First-principles data

Q: What does r²SCAN give for Ba$_2$O$_5$Sc$_2$ (No. 123) (6 GPa) (remark: doubtful)?
A: The m$_h$* (harmonic average over directions) is 1.180 m0.

Task: estimate the r²SCAN result for Ag$_3$S$_4$Zr (No. 215).
Answer: E$_f$ -0.60 eV/atom

Task: estimate the GGA-PBEsol result for HfZn (No. 129).
Answer: E$_f$ -0.16 eV/atom

Task: estimate the GGA-PBEsol result for Ba3ZrTi2O9 (Pmm2) (+1% biaxial strain in the (010) plane).
Answer: mean atomic volume 13.6 Å³ per atom

Task: estimate the PET-OMat-S+D3(BJ) (machine-learned potential) result for wurtzite MgTe (uniaxial strain ∥ [11-20]: -4.5%, transverse dimensions constant).
Answer: ΔE vs. the undeformed cell 11.74 meV per atom and stress along the uniaxial loading direction (positive for tension) -2.572 GPa

Task: estimate the PET-OMAD-S (machine-learned potential) result for Mo$_2$Nb$_3$Ru (No. 65).
Answer: shear modulus (VRH average) 77.71 GPa, Young's modulus (Voigt–Reuss–Hill average) 208.1 GPa, Hill-averaged Poisson ratio 0.339, longitudinal wave velocity of the polycrystalline aggregate 5.681 km s⁻¹, polycrystalline transverse sound velocity 2.803 km s⁻¹ and θ$_D$^el 371.8 K

Task: estimate the PET-OMAD-S (machine-learned potential) result for TiPtPb (F-43m) (on the lattice of HfPtPb).
Answer: longitudinal wave velocity of the polycrystalline aggregate 3.574 km s⁻¹, polycrystalline transverse sound velocity 1.835 km s⁻¹ and θ$_D$^el 218.9 K

Task: estimate the rSCAN result for β-HgS (No. 216).
Answer: E$_f$ -0.27 eV/atom
Experiment gives it a formation enthalpy of -46.7 kJ/mol (298.15 K, critically selected value).

Q: What does GGA-PBEsol give for TaRh2 (Immm)?
A: The polycrystalline transverse sound velocity is 2.501 km s⁻¹ and the θ$_D$^el is 340.9 K.

Task: estimate the HSE06+D3(BJ) result for Hf$_5$S$_2$Se$_6$Te$_2$ (No. 156) ((0001) in-plane biaxial strain of +2.4%).
Answer: calculated min. direct gap 0.922 eV

Q: What does r2SCAN+rVV10 give for AsInPSb (No. 160) (remark: doubtful: the cells may differ in a second way, such as a distortion that only some of them made, so their differences needn't come from the stated change)?
A: The calculated density is 4.694 g/cm^3, the average nearest-neighbor distance is 2.606 Å, the lattice parameter a is 4.072 Å, the c lattice constant is 25.31 Å and the In-site bond length averaged over the 4 nearest neighbours is 2.558 Å.

Q: What does MACE-MPA-0 (machine-learned potential) give for Ag$_2$Bi$_2$Ca$_2$S$_3$Se$_3$ (No. 6)?
A: The mean atomic volume is 26.5 Å³ per atom.

Q: What does SevenNet-l3i5 (machine-learned potential) give for AsGa$_2$In$_5$P$_6$ (No. 160)?
A: The E$_f$ is -0.25 eV/atom.

Task: estimate the PBEsol+DMFT result for Co$_2$MnNi$_4$Pd (No. 115).
Answer: calculated energy band gap 0.00 eV

Task: estimate the AM05 result for BrF$_6$Li (No. 166).
Answer: m$_h$* (harmonic average over directions) 1.394 m0

Task: estimate the r2SCAN+D3(BJ) result for MgY2Te4 (R-3m).
Answer: elastic tensor component C$_{13}$ 13.41 GPa, elastic tensor component C$_{33}$ 44.00 GPa, elastic tensor component C$_{44}$ 12.45 GPa and Hill-averaged Poisson ratio 0.246